Calculated properties

hexagonal InGaO3 in P63/mmc, #194 was studied in HSE06+D3, where its formation energy from the elements equals -1.87 eV/atom.
Within RPA, Heusler Co2TiSn in Fm-3m, #225 (on the r2SCAN structure) (remark: from ferromagnetic hcp Co, hcp Ti and white Sn) is found to have a formation energy from the elements of -0.37 eV/atom. As measured, it has a formation enthalpy of -154 kJ/mol, or -0.398 eV/atom (powder, 298 K, high-temperature direct synthesis calorimetry).
tetragonal LaC2 in I4/mmm, #139 was studied in BLYP, where its formation energy from the elements equals -0.30 eV/atom. As measured, it has a formation enthalpy of -17 kcal/mol, or -0.246 eV/atom (298 K).
CuN3 in I41/a was studied in vdW-DF-cx, where its formation energy from the elements equals 0.55 eV/atom. As measured, it has a formation enthalpy of 281 kJ/mol.
rock-salt YbS in Fm-3m was studied in r²SCAN+rVV10, corrected for spin-orbit coupling, where its formation energy from the elements equals -2.50 eV/atom. Experiment gives it a formation enthalpy of -97.9 kcal/mol, or -2.12 eV/atom (298 K).
Within BLYP, HoCoO3 in Pnma is found to have a formation energy from the elements of -2.42 eV/atom.
Within HSE06, wurtzite AlN is found to have a formation energy from the elements of -1.51 eV/atom. Measurements on it find a formation enthalpy of -318.6 kJ/mol, or -1.651 eV/atom (hexagonal).
Within LDA, orthorhombic PrScO3 is found to have a formation energy from the elements of -3.81 eV/atom.
Within rVV10, V2CAs MAX phase is found to have a formation energy from the elements of -0.44 eV/atom.
CsLaP4O12 in P21, #4 was studied in PBE+D3, where its formation energy from the elements equals -2.49 eV/atom.
K3Ta2AsSe11 in Cc, #9 was studied in vdW-DF3-opt2, where its formation energy from the elements equals -0.72 eV/atom.
TbB4 in P4/mbm was studied in LAK, where its formation energy from the elements equals -0.62 eV/atom.
Ba3InS4Cl in I4/mcm, #140 was studied in vdW-DF2, where its formation energy from the elements equals -2.00 eV/atom.
Within r²SCAN+D4, LuMnO3 in P63cm, #185 is found to have a formation energy from the elements of -3.08 eV/atom.
aragonite-type BaCO3 was studied in BLYP, where its formation energy from the elements equals -2.32 eV/atom. As measured, it has a formation enthalpy of -1216.3 kJ/mol, or -2.5212 eV/atom (witherite, 298 K).
Mo5Ge3 in P63/mcm, #193 was studied in r²SCAN+D4, where its formation energy from the elements equals -0.01 eV/atom.